First-principles data

compound & space group & functional & remark & formation enthalpy [eV/atom] & lab value \\
\hline
Ba4SrCa3Bi4 & I-42m & HSE06 & - & -0.82 & - \\
Al2B5N7 & R3m & LDA & doubtful: it includes the strain energy of another functional's geometry & -1.37 & - \\
V6CoRh intermetallic & Pm-3 & MS0 & - & -0.30 & - \\
Co4PtNi15 intermetallic & P4/mmm & HSE06 & doubtful: it includes the strain energy of another functional's geometry & -0.11 & - \\
H3CdSI3 & P1 & GAM & doubtful: it includes the strain energy of another functional's geometry & -0.36 & - \\
calcium tin oxide CaSn2O3 & Pnma & SevenNet-0+D3(BJ) (machine-learned potential) & - & -1.95 & - \\
Cu2GeSe3 & Cc & r2SCAN+D3(BJ)-ATM & - & -0.28 & formation enthalpy = -173.9 kJ/mol (powder, 298 K, EMF with a solid Cu+ electrolyte) \\
Y3ZnGa2 intermetallic & P4/mmm & TM & doubtful: it includes the strain energy of another functional's geometry & -0.57 & - \\